Formula, Space group, Case, Theory, Remark, Result, experimental value
Ag3P11, Cm, "Au substituting for Ag (site 3 of 3), 1 in 6", HSE, -, calculated widest gap near the Fermi level 1.374 eV; calculated gap between filled and empty levels 1.374 eV, -
TiSiO₄ (titanium orthosilicate), No. 216, "hafnium dopant on a titanium site (Hf_Ti), 12.5% Hf doping", GGA-PBEsol, -, calculated widest gap near the Fermi level 4.126 eV; calculated gap between filled and empty levels 4.126 eV, -
TlMnAlF₆, No. 149, "neutral interstitial thallium (Tlᵢ), 27-atom host supercell", LDA, -, calculated widest gap near the Fermi level 2.044 eV; calculated gap between filled and empty levels 0.000 eV, -
BaPbZr₂O₆, No. 8, "nitrogen dopant on an oxygen site (N_O) (site 2 of 4), 1/24 substitution", HSE, -, calculated widest gap near the Fermi level 2.314 eV; calculated gap between filled and empty levels 1.843 eV; net spin moment of the cell 1 μB; largest spin moment on one atom 0.717 μB, -
KNa₂YCl₆, No. 146, "neutral yttrium-on-sodium antisite defect (Y_Na) (site 2 of 2), 30-atom host supercell", r²SCAN+D3(BJ), -, calculated widest gap near the Fermi level 5.047 eV; calculated gap between filled and empty levels 0.297 eV, -
Sc₁₃Ag₁₃S₂O₂₄, No. 2, pair in the far arrangement, HSE, -, calculated widest gap near the Fermi level 3.291 eV; calculated gap between filled and empty levels 3.291 eV; interaction energy of the pair (negative for attraction) -0.386 eV, -
scheelite-type calcium molybdate, -, "phosphorus dopant on an oxygen site (P_O), 1/16 substitution", LDA, doubtful, calculated widest gap near the Fermi level 1.228 eV, "undoped CaMoO4 (I41/a): band gap 4.76 eV (single crystal, optical absorption edge)"
ScAgTl₂F₆, No. 87, -, HSE, -, calculated widest gap near the Fermi level 4.572 eV; calculated gap between filled and empty levels 4.572 eV, -
CaGa₂O₄ (calcium gallate), No. 227, "neutral missing calcium atom (v_Ca), 28-atom host supercell", GGA-PBEsol, -, calculated widest gap near the Fermi level 2.261 eV; calculated gap between filled and empty levels 0.000 eV, -
Rb₂PtC₄N₄, No. 74, "arsenic dopant on a nitrogen site (As_N) (2-fold site), 1/16 substitution", B1WC, -, calculated widest gap near the Fermi level 3.355 eV; calculated gap between filled and empty levels 3.355 eV, -
HfZr₃O₈, No. 115, "yttrium dopant on a zirconium site (Y_Zr) (site 1 of 2), 8.33% Y doping", HSE, -, calculated widest gap near the Fermi level 5.627 eV; calculated gap between filled and empty levels 0.000 eV; net spin moment of the cell 0.998 μB; largest spin moment on one atom 0.064 μB, -
Zn₂SSe, No. 6, "neutral missing sulfur atom (v_S) (site 4 of 4), 32-atom host supercell", HSE, -, calculated widest gap near the Fermi level 2.246 eV; calculated gap between filled and empty levels 2.246 eV, -